Simulation summary

C14N2H6TeSe (space group P1, No. 1) was studied in r2SCAN+D4, where its calculated bandgap equals 1.7 eV.

Ge2SeTe (space group R3m, No. 160) (R3m site ordering, fraction of unlike pairs = 40%) was studied in HSE, where its calculated bandgap equals 0.5 eV.

A freestanding sheet of hafnium titanium sulfide Hf3TiS8 (+1.5% in-plane biaxial strain) was studied in HISS, where its calculated bandgap equals 2.1 eV.

Within r²SCAN, La4AgPdSn8 intermetallic (space group Cm, No. 8) is found to have a calculated bandgap of 0.0 eV.

nickel digermanide (space group C2/m, No. 12) (uniaxial strain ∥ [100]: +3%) was studied in PBEsol+DMFT, where its calculated bandgap equals 0.0 eV.

AgH2OCl (space group Pmma, No. 51) (under biaxial strain of -1% in the (001) plane) was studied in DD-r2SCANH, where its calculated bandgap equals 4.3 eV.

Within GGA-PBEsol, the copper rhodium sulfide CuRh2S4 (space group Fd-3m, No. 227) (constrained to the CuRh2Se4 lattice) is found to have a calculated bandgap of 0.0 eV. In experiments on unstrained CuRh2S4 (Fd-3m), the band gap is 0 eV (a metal, no gap).

Within DFT-LDA, the barium strontium cadmium telluride Ba2SrCdTe4 (space group Cmmm, No. 65) is found to have a calculated bandgap of 0.4 eV.

As2Ir2O7 (space group Fd-3m, No. 227) was studied in WC, where its calculated bandgap equals 0.0 eV.

Within M06-2X, PoSe2 (space group R-3m) (+3% uniaxial strain along [1-100]) is found to have a calculated bandgap of 2.8 eV.

MoCo3Si2 (space group P4/mmm) (on the lattice of MoRu3Si2) was studied in GGA-PBEsol, where its calculated bandgap equals 0.0 eV.

the thallium copper titanium telluride TlCuTiTe3 (space group P21/m, No. 11) was studied in GGA-PBEsol, where its calculated bandgap equals 0.0 eV.